Br2Cl2Cs2F2Se [Fmmm] by r²SCAN => volume 30.8 Å³ per atom
ScZrP2 [P4/mmm] by DFT-LDA => density of states within about 0.2 eV of the Fermi level 0.363 states/eV per atom, mean Fermi velocity 6.761 10⁵ m/s
MnMo2S2Se4 [P3m1] by HSE (remark: not the ground state) => density of states within about 0.2 eV of the Fermi level 0.072 states/eV per atom, spin polarisation near the Fermi level 96.17 %, largest spin moment on one atom 3.713 μB
anatase (titanium(IV) oxide), +0.5% strain applied along the [110] axis by GFN1-xTB (tight binding) => volume 10.2 Å³ per atom [expt.: unstrained TiO2 (I41/amd): volume = 11.37 Å³/atom (298 K, diffraction)]
OSeZn2 [I-42d] by TPSSh => theoretical smallest direct gap 1.391 eV
FrRb3Te2 [P-4m2] by r²SCAN => volume 55.1 Å³ per atom
PdZn3 [I4/mmm] by HSE03+SOC => density of states within about 0.2 eV of the Fermi level 0.203 states/eV per atom, mean Fermi velocity 10.93 10⁵ m/s
cubic CsCdCl3 [Pm-3m], +4.5% biaxial strain in the (001) plane, other dimensions held by r²SCAN => lowest optical phonon at the zone centre (negative if imaginary) 43.96 cm⁻¹
Nb5W [C2/m] by PET-MAD-S 1.6 (machine-learned potential) => bulk modulus 121 GPa
Al2TeS4 [C2/m], on the lattice of Ga2TeS4 by rVV10 => lowest optical phonon at the zone centre (negative if imaginary) 49.69 cm⁻¹
ordered Hf0.5Ti0.5GeO4 [Imm2] by TASK => theoretical smallest direct gap 2.676 eV
ordered In0.5Al0.5P0.25As0.75 [P-4m2] by PBEsol+D4 => volume 24.3 Å³ per atom
AlLaPd2 [R-3m] by HISS => volume 20.9 Å³ per atom
ordered Hf0.5Ti0.5Cu2In [P4/mmm] by HSE => bulk modulus 126 GPa
Au3In2Ti [P4/mmm] by MACE-MPA-0 (machine-learned potential) => elastic constant C44 11.37 GPa, Poisson's ratio (Hill average) 0.436, longitudinal speed of sound in a polycrystal 2.745 km/s, transverse speed of sound in a polycrystal 0.922 km/s, elastic Debye temperature 115.9 K
HgNa2S2 [I4/mmm] by SCAN => mean electron mass 0.37 electron masses